| compound | symmetry | case | experiment | theory | remark | result |
|---|---|---|---|---|---|---|
| Ho6OsO12 | R-3 | - | - | r²SCAN | - | theoretical density 9.05 g/cm3; energy above the lowest-energy combination of other phases -22 meV atom⁻¹ |
| orthorhombic NiIrP(201) surface | Pnma, No. 62 | nonmagnetic calculation | - | r²SCAN | - | specific surface energy 1.4 J/m^2 |
| rhombohedral ordered CdTe0.25Se0.75 | R3m, No. 160 | - | - | r²SCAN | - | r2SCAN high-frequency relative permittivity 6.95 |
| cubic Pt3In7 | Im-3m, No. 229 | - | volume 20.95 Å³/atom (293 K, diffraction) | PBEsol | - | cell volume per atom 21 Å3/atom |
| hexagonal Zr6CuBi2 | P-62m, No. 189 | - | - | r2SCAN, for the best-conducting or the mean polarisation | above a zero of ε1 at 0.82 eV that is too damped to count | lowest plasmon energy (best-conducting or mean polarization) 16.45 eV |
| hexagonal AlSb | P63/mmc, No. 194 | - | - | r2SCAN+rVV10 | - | magnetic moment 0.0 μ_B/atom |
| rhombohedral ZnMnTi2O6 | R3, No. 146 | - | - | Boltzmann equation in the hybrid HSE06 | - | off-diagonal fraction κ_OD/κ_L at 300 K from phonon Boltzmann transport at the HSE06 level 11.34 %; average fractional linewidth Γ/ω at T = 300 K from the HSE06 phonon BTE 3.42 % |
| NaAgO | I4/mmm | - | - | HSE06 | - | theoretical smallest valence-to-conduction band separation at the same k-point 2.64 eV |
| orthorhombic Hf(CN2)2 | Pbcn, No. 60 | - | - | HSE06 | - | cell volume per atom 16 Å3/atom |
| monoclinic Ga2V3O8 | C2/c, No. 15 | - | - | r2SCAN+U | - | theoretical density 4.98 g/cm3; energy above the lowest-energy combination of other phases 27 meV atom⁻¹ |
| orthorhombic CdAlSbS | Pmn21, No. 31 | temperature: 300 | - | Boltzmann equation in PBEsol | - | average phonon thermal conductivity at 300 K from Boltzmann transport with the PBEsol functional 7.73 W m-1 K-1; smallest principal value of the PBEsol BTE lattice thermal conductivity tensor at 300 K 6.56 W m-1 K-1; κ_L,max/κ_L,min at 300 K from the PBEsol phonon BTE 1.37; mean frequency-normalised phonon broadening at 300 K from Boltzmann transport with the PBEsol functional 1.37 %; coherence fraction κ_C/κ_L at 300 K (PBEsol, BTE) 0.58 % |
| Na2HgF6 | Pnnm | (011) surface | - | r²SCAN | - | specific surface energy 0.3 J/m^2 |